Computed values

PBE+U run on intermetallic Gd4PtGa12 (space group No. 229) finished: cell length a = 8.695 Å
PBE run on cubic SrHfO3 (space group Pm-3m), at 8 GPa finished: cell length a = 4.078 Å, volumetric mass density = 7.693 g/cc, mean nearest-neighbour (NN) spacing = 2.208 Å, shortest Hf–X distance (X in the first shell) = 2.039 Å, longest Hf–neighbour distance in the first coordination sphere = 2.039 Å, relative volume variation = -4.354 %; vs experimental value: SrHfO3 (E2_1 (perovskite type), Pm-3m) at ambient pressure: a = 4.08 Å; SrHfO3 (perovskite) at ambient pressure: density = 7.74 g/cm³ (from unit-cell volume)
LDA run on ordered Mg0.5Zn0.5O (space group No. 156), ε_biax = -1.5% in the (0001) plane finished: cell length a = 3.181 Å, cell parameter along the c axis = 20.65 Å, volumetric mass density = 4.466 g/cc, mean nearest-neighbour (NN) spacing = 1.941 Å, shortest O–X distance (X in the first shell) = 1.930 Å, longest O–neighbour distance in the first coordination sphere = 1.959 Å
PBE+U run on ScMnGe2O7 (space group No. 67) finished: cell length a = 7.862 Å, lattice parameter b = 12.79 Å, cell parameter along the c axis = 4.824 Å
PBE+D3(BJ) run on Pt3Se4Te2 (space group No. 164), ε_biax = +0.75% in the (0001) plane finished: cell length a = 3.904 Å, cell parameter along the c axis = 14.54 Å, volumetric mass density = 10.00 g/cc, mean nearest-neighbour (NN) spacing = 2.589 Å, shortest Pt–X distance (X in the first shell) = 2.557 Å, longest Pt–neighbour distance in the first coordination sphere = 2.641 Å
PBE+D3(BJ) run on ordered In0.5Ga0.5Se0.5Te0.5 (space group No. 164), ε_biax = +2% in the (0001) plane finished: cell length a = 4.126 Å, cell parameter along the c axis = 16.48 Å, volumetric mass density = 5.347 g/cc, mean nearest-neighbour (NN) spacing = 2.656 Å, shortest In–X distance (X in the first shell) = 2.628 Å, longest In–neighbour distance in the first coordination sphere = 2.818 Å
PBE+U run on europium iron boride Eu4Fe3B6 (space group No. 166) finished: cell length a = 5.421 Å, cell parameter along the c axis = 22.47 Å
PBE run on ordered Ta0.25Nb0.75O2 (space group No. 12), -2% strain applied along the [100] axis finished: cell length a = 9.738 Å, lattice parameter b = 5.852 Å, cell parameter along the c axis = 5.024 Å, volumetric mass density = 6.817 g/cc, mean nearest-neighbour (NN) spacing = 2.024 Å, shortest O–X distance (X in the first shell) = 2.014 Å
LDA run on iron orthosilicate (space group No. 42) finished: cell length a = 7.314 Å, lattice parameter b = 7.426 Å, cell parameter along the c axis = 5.553 Å, volumetric mass density = 4.487 g/cc, mean nearest-neighbour (NN) spacing = 1.730 Å, shortest Si–X distance (X in the first shell) = 1.636 Å; vs experimental value: Fe2SiO4 (olivine, Pnma): density = 4.402 g/cm³ (X-ray cell)
PBEsol run on barium strontium niobium oxide BaSr2Nb3O9 (space group No. 123), ε_biax = -2.25% in the (001) plane finished: cell length a = 3.949 Å, cell parameter along the c axis = 12.29 Å, volumetric mass density = 6.371 g/cc, mean nearest-neighbour (NN) spacing = 2.153 Å, shortest Sr–X distance (X in the first shell) = 2.792 Å, longest Sr–neighbour distance in the first coordination sphere = 2.836 Å
PBEsol run on sodium lanthanum manganese oxide NaLaMn2O6 (space group No. 123) (remark: not the ground state) finished: cell length a = 3.746 Å, cell parameter along the c axis = 7.594 Å, volumetric mass density = 5.732 g/cc, mean nearest-neighbour (NN) spacing = 2.018 Å, shortest La–X distance (X in the first shell) = 2.582 Å, longest La–neighbour distance in the first coordination sphere = 2.649 Å
PBE+U run on samarium cobalt nickel oxide Sm2CoNiO6 (space group No. 14) finished: cell length a = 5.337 Å, lattice parameter b = 5.567 Å, cell parameter along the c axis = 9.286 Å, conventional unit-cell parameter β = 125.1 degrees
PBEsol run on BaSnGe3O9 (space group P-6c2), at 8 GPa finished: cell length a = 6.741 Å, cell parameter along the c axis = 10.17 Å, volumetric mass density = 5.127 g/cc, mean nearest-neighbour (NN) spacing = 1.816 Å, shortest Ba–X distance (X in the first shell) = 2.671 Å, longest Ba–neighbour distance in the first coordination sphere = 2.671 Å; vs experimental value: BaSnGe3O9 (P-6c2) at ambient pressure: a = 6.894, c = 10.233 Å (diffraction)
PBE+D3(BJ) run on In2GaSe2S (space group No. 8), ε_biax = +2.4% in the (100) plane finished: cell length a = 19.63 Å, lattice parameter b = 3.977 Å, cell parameter along the c axis = 9.543 Å, volumetric mass density = 4.914 g/cc, mean nearest-neighbour (NN) spacing = 2.534 Å, shortest In–X distance (X in the first shell) = 2.542 Å
PBE+U run on GeMn3CoO7 (space group P63) finished: cell length a = 8.029 Å, cell parameter along the c axis = 4.943 Å
rev-vdW-DF2 run on gold thallium iodide AuTlI4 (space group No. 14), ε_biax = +1% in the (001) plane finished: cell length a = 8.334 Å, lattice parameter b = 4.906 Å, cell parameter along the c axis = 13.80 Å, volumetric mass density = 6.317 g/cc, mean nearest-neighbour (NN) spacing = 2.805 Å, shortest I–X distance (X in the first shell) = 2.661 Å
PBE run on MgCdZn4O6 (space group Cm) finished: cell length a = 5.799 Å, lattice parameter b = 10.05 Å, cell parameter along the c axis = 5.375 Å, volumetric mass density = 5.242 g/cc, mean nearest-neighbour (NN) spacing = 2.014 Å, conventional unit-cell parameter β = 90.09 degrees
r²SCAN run on Al3As2Sb (space group No. 119), I-4m2-ordered finished: cell length a = 4.134 Å, cell parameter along the c axis = 17.53 Å, volumetric mass density = 3.908 g/cc, mean nearest-neighbour (NN) spacing = 2.509 Å
PBE run on Fe14CoNi (space group Cmmm) finished: cell length a = 5.688 Å, lattice parameter b = 8.056 Å, cell parameter along the c axis = 8.060 Å, volumetric mass density = 8.088 g/cc, mean nearest-neighbour (NN) spacing = 2.459 Å, shortest Co–X distance (X in the first shell) = 2.449 Å
r²SCAN run on ordered Hf0.25Zr0.5Ti0.25N (space group No. 12) finished: cell length a = 10.55 Å, lattice parameter b = 3.174 Å, cell parameter along the c axis = 5.502 Å, volumetric mass density = 8.507 g/cc, mean nearest-neighbour (NN) spacing = 2.216 Å, conventional unit-cell parameter β = 99.90 degrees
r²SCAN+D3(BJ) run on ordered W0.25Mo0.75S2 (space group No. 25), ε_biax = +1% in the (010) plane finished: cell length a = 3.201 Å, lattice parameter b = 12.29 Å, cell parameter along the c axis = 5.544 Å, volumetric mass density = 5.542 g/cc, mean nearest-neighbour (NN) spacing = 2.407 Å, shortest W–X distance (X in the first shell) = 2.403 Å
PBE+U run on silver chromium fluoride AgCrF5 (space group No. 14) finished: cell length a = 7.633 Å, lattice parameter b = 6.663 Å, cell parameter along the c axis = 8.766 Å, conventional unit-cell parameter β = 115.4 degrees
r²SCAN run on intermetallic CoCuSn2 (space group No. 164), ε_biax = -1% in the (11-20) plane finished: cell length a = 3.979 Å, cell parameter along the c axis = 5.036 Å, volumetric mass density = 8.567 g/cc, mean nearest-neighbour (NN) spacing = 2.546 Å, shortest Co–X distance (X in the first shell) = 2.518 Å, longest Co–neighbour distance in the first coordination sphere = 2.580 Å
PBEsol run on W4CoNi (space group R-3m), at 9 GPa finished: cell length a = 4.189 Å, cell parameter along the c axis = 17.69 Å, volumetric mass density = 15.81 g/cc, mean nearest-neighbour (NN) spacing = 2.349 Å, shortest W–X distance (X in the first shell) = 2.335 Å, longest W–neighbour distance in the first coordination sphere = 2.985 Å